formula  symmetry  system  lab value  functional  remark  result
Ti4CN  I-4m2  -  -  GGA-PBEsol  -  density of states within about 0.2 eV of the Fermi level 0.525 states/eV per atom
H2CdO2  -  P_O defect in a sheet, P doping level: 25%  -  RPBE  doubtful  work function 2.50 eV
bct In  -  (001) surface, 11.6-Å-thick slab  In (I4/mmm): mean surface energy = 0.674 J/m² (high temperature, near melting point)  PBE+rVV10L  doubtful: it includes the strain energy of another functional's geometry  surface energy 0.56 J/m2
AgGaSeTe  P3m1  -  -  PET-OMat-S (machine-learned potential)  -  formation energy -0.15 eV/atom
GaAlS3  Cc  -  -  r²SCAN  -  volume 21.9 Å³/atom
rhombohedral BaTiO3  R3m  In_Ti defect, 1 of 7 replaced  -  GGA-PBEsol  -  lattice constant a 5.679 Å; lattice constant c 6.962 Å; mean distance from the doped site to its 6 nearest neighbours 2.142 Å; change in volume per atom 2.128 %
Hf2W2C3  R-3m  neutral Va_C defect (next to 3 Hf and 3 W), supercell size: 28 atoms  -  r²SCAN  -  density of states within about 0.4 eV of the Fermi level 0.483 states/eV per atom
Pb2ZrTiO6  P4mm  Bi_Pb defect (site 2 of 2), 1 of 8 replaced  -  GGA-PBE  doubtful  net spin moment of the cell 0.926 μB; largest spin moment on one atom 0.146 μB
LiHS  Pmc2_1  neutral Va_S defect (site 2 of 2), 24-atom cell, μi = μi(pure element)  -  SevenNet-0 (machine-learned potential)  -  formation energy 2.26 eV
ordered Sn0.25Si0.25Ge0.5  P3m1  neutral Ge_Sn defect (next to 4 Ge), supercell size: 32 atoms  -  rev-vdW-DF2  -  density of states within about 0.4 eV of the Fermi level 0.103 states/eV per atom
SnGeSi2O8  Immm  -  -  rigid-ion Morse (force field)  -  volume 9.5 Å³/atom
β-CaGe2  -  neutral Va_Ca defect, 24-atom simulation cell, Ca-rich chemical potentials  -  PBE+D3  doubtful: it includes the strain energy of another functional's geometry  formation energy 2.63 eV
Si2CGe  P1  -  -  GGA-PBEsol  -  lattice constant a 3.403 Å; lattice constant b 6.019 Å; lattice constant c 9.413 Å
Hf2Zr2CN3  R3m  S substituting for N (next to 6 Zr), 1 in 12  -  r²SCAN  doubtful  substitution energy 1.82 eV
Ti2TaNbRu4  P4/mmm  Bi_Ta defect, 1 of 4 replaced  -  GGA-PBEsol  -  lattice constant a 4.393 Å; lattice constant c 6.208 Å; mean distance from the doped site to its 8 nearest neighbours 2.730 Å; change in volume per atom 1.021 %
Fe3Ni2  C2/m  (001) surface, 5.5-Å-thick slab  -  EAM (force field)  -  surface energy 1.97 J/m2
Ta2WNb3C3N3  P31m  -  -  PET-OMat-S (machine-learned potential)  -  formation energy -0.70 eV/atom
YNbO4  P2/c  neutral Va_Y defect, supercell size: 24 atoms  -  GGA-PBEsol  -  net spin moment of the cell 3 μB; largest spin moment on one atom 0.443 μB
Sn3PbO4  -  neutral Sn vacancy (site 1 of 2) in a sheet, 32-atom cell  -  PBE+D3(BJ)  doubtful  ionization energy 5.23 eV
ordered SnS0.75Se0.25  Pm  -  SnS0.75Se0.25 (alloy, orthorhombic, Pnma): smallest direct gap = 1.2 eV (film, UV-Vis transmission)  LDA  -  calculated smallest direct gap 0.788 eV
Pt5SSe7Te2  Cm  Cl_Se defect (site 7 of 7), Cl doping level: 14.3%  -  optB88-vdW  -  density of states within about 0.4 eV of the Fermi level 0.345 states/eV per atom
WSeTe  -  neutral Va_Se defect in a sheet, supercell size: 36 atoms  -  GGA-PBE  doubtful  ionization energy 5.21 eV
scheelite-type NaReO4  -  -  -  HSE06@PBE  -  calculated widest gap near the Fermi level 5.183 eV; calculated gap between filled and empty levels 5.183 eV
GaAl3PSb2As  Pm  -  -  GGA-PBEsol  -  bulk modulus 64 GPa
NiCo2Ge2  P3m1  (11-20) surface, 5.7-Å-thick slab  -  PW91  doubtful: it includes the strain energy of another functional's geometry  surface energy 1.51 J/m2
Ga4N2PAs  P3m1  neutral Va_N defect (site 2 of 2), supercell size: 32 atoms  -  GGA-PBEsol  -  density of states within about 0.4 eV of the Fermi level 0.131 states/eV per atom
VSe2  P-3m1  two-dimensional structure, 3-layer-thick film  VSe2 (P-3m1): work function = 5 eV (film, 1 layer, 300 K, synchrotron photoemission)  rev-vdW-DF2  -  work function 5.31 eV
GeSi2  P3m1  (11-20) surface, H-terminated 5.9 Å slab  -  rSCAN  -  electron affinity 3.22 eV
PdNiSi2  Pmn2_1  (100) surface, 5.1-Å-thick slab  -  GGA-PBE  doubtful  density of states within about 0.2 eV of the Fermi level 0.390 states/eV per atom
θ-Al2O3  -  (001) surface, 5.5-Å-thick slab  Al2O3 (phase not stated): electron affinity = 1.92 eV  r²SCAN+D4  -  electron affinity 3.09 eV
Sr3Ca3Nb2O8  Fmmm  -  -  r²SCAN  doubtful  density of states within about 0.4 eV of the Fermi level 0.459 states/eV per atom
Au  -  -  -  MS2  doubtful  density of states within about 0.4 eV of the Fermi level 0.254 states/eV per atom